TiOTe (space group P3m1) was studied in WC, where its average DOS within approximately ±0.2 eV of the Fermi level equals 0.665 states/eV per atom and its ⟨vF⟩ equals 1.964 10⁵ m/s.
As measured, unstrained Ni (Fm-3m) has an ordered moment of 0.62 μB (for Ni, neutron scattering). hexagonal close-packed nickel (uniaxially strained by +1.6% along [1-100], zero transverse strain) was studied in GGA-PBEsol, where its average DOS within approximately ±0.2 eV of the Fermi level equals 2.050 states/eV per atom, its spin polarisation of the electronic states near the Fermi level equals -83.48 %, its largest local spin magnetic moment μ_spin equals 0.648 Bohr magnetons, its strain energy per atom equals 2.894 meV/atom and its longitudinal stress in uniaxial tension (+) or compression (−) equals 5.565 GPa.